Computed values

AuBi7K24Cl48 (space group P-1, no. 2) was studied in HSEsol, where its mean atomic volume equals 31.2 Å³/atom.

NiGe2O6 (space group P42/mnm) was studied in DFT-r2SCAN, where its mean atomic volume equals 9.1 Å³/atom.

Within DFT-r2SCAN, NbYCa2O6 (space group P2_1/c, no. 14) is found to have a mean atomic volume of 13.1 Å³/atom.

Within r²SCAN+rVV10, Sr5Sb2As (space group Pnma, no. 62) is found to have a mean atomic volume of 34.7 Å³/atom.

Zr3Al2N (space group P4132) was studied in DFT-r2SCAN, where its mean atomic volume equals 16.8 Å³/atom.

ZnMg3O4 (space group Pmn2_1, no. 31) was studied in DFT-r2SCAN, where its mean atomic volume equals 11.8 Å³/atom.

ThP2O7 (space group P-1, no. 2) was studied in HSEsol, where its mean atomic volume equals 17.2 Å³/atom.

Within DFT-r2SCAN, MnCeSi (space group P4/nmm, no. 129) is found to have a mean atomic volume of 21.0 Å³/atom.

Within HSEsol, MgSi2B12 (space group Pbam, no. 55) is found to have a mean atomic volume of 9.3 Å³/atom. As measured, MgSi2B12 (Pnma) has a volume of 9.35 Å³/atom (diffraction).

Within DFT-HSE06, rutile SnO2 (space group P42/mnm) is found to have a mean atomic volume of 12.0 Å³/atom. When SnO2 (P42/mnm) is measured, the volume is 11.92 Å³/atom (diffraction).

Within DFT-HSE06, CuBi2LaO4Br2 (space group C222, no. 21) is found to have a mean atomic volume of 20.6 Å³/atom.

Within DFT-r2SCAN, Be4Li4Sb3As (space group I-42m, no. 121) is found to have a mean atomic volume of 16.1 Å³/atom.

LaBaGe2 (space group Pmmn, no. 59) was studied in DFT-r2SCAN, where its mean atomic volume equals 29.9 Å³/atom.

Within DFT-r2SCAN, BaPbSe2 (space group C2/c) is found to have a mean atomic volume of 34.2 Å³/atom.

CdS (space group Imm2, no. 44) was studied in r²SCAN+rVV10, where its mean atomic volume equals 27.5 Å³/atom. Experiment gives CdS (F-43m) a volume of 24.81 Å³/atom (diffraction).

GaCu3Ca4 (space group Pm, no. 6) was studied in DFT-r2SCAN, where its mean atomic volume equals 24.4 Å³/atom.

Within DFT-HSE06, wurtz-kesterite ZnAg2SiS4 is found to have a mean atomic volume of 21.2 Å³/atom.

Tl2VO8As (space group I-4m2, no. 119) was studied in r²SCAN+rVV10, where its mean atomic volume equals 12.9 Å³/atom.

Al2Se3 (space group Cc, no. 9) was studied in DFT-r2SCAN, where its mean atomic volume equals 25.2 Å³/atom. Measurements on it find a volume of 24.63 Å³/atom (diffraction).

Within r²SCAN+U, Mn8Sb16O33 (space group P1, no. 1) is found to have a mean atomic volume of 15.8 Å³/atom.

Within r²SCAN+rVV10, Hg13Te2 (space group P-3m1, no. 164) is found to have a mean atomic volume of 28.3 Å³/atom.

Within DFT-r2SCAN, AgBa4LiNa2Te4F4 (space group P222, no. 16) is found to have a mean atomic volume of 26.3 Å³/atom.

Ru2Hf2La3CaO12 (space group P1, no. 1) was studied in DFT-r2SCAN, where its mean atomic volume equals 13.0 Å³/atom.

Within DFT-r2SCAN, ScBe3N3 (space group P-31m, no. 162) is found to have a mean atomic volume of 8.3 Å³/atom.

SnGaSbO6 (space group Pnc2, no. 30) was studied in DFT-r2SCAN, where its mean atomic volume equals 11.0 Å³/atom.

Within r²SCAN+rVV10, AlInSbAs (space group R3m, no. 160) is found to have a mean atomic volume of 28.5 Å³/atom.

NaS2 (space group P2/c, no. 13) was studied in r²SCAN+rVV10, where its mean atomic volume equals 24.6 Å³/atom. Measurements on NaS2 (I-42d) find a volume of 22.62 Å³/atom (diffraction).

Within DFT-HSE06, ZnSO4 (space group P212121) is found to have a mean atomic volume of 12.1 Å³/atom. Experiment gives ZnSO4 (Pnma) a volume of 11.48 Å³/atom (diffraction).

Within r²SCAN+rVV10, Sc3AsSe3 (space group I4_132, no. 214) is found to have a mean atomic volume of 22.9 Å³/atom.

Nd2La3Ge3 (space group P6_3/mcm, no. 193) was studied in DFT-r2SCAN, where its mean atomic volume equals 29.8 Å³/atom.

Within r²SCAN+rVV10, CsAg2I3 (space group Cmcm) is found to have a mean atomic volume of 36.0 Å³/atom. Experimentally, CsAg2I3 (Pnma) has a volume of 39.52 Å³/atom (diffraction).

Within r²SCAN+rVV10, In4AsP3 (space group Amm2) is found to have a mean atomic volume of 26.1 Å³/atom.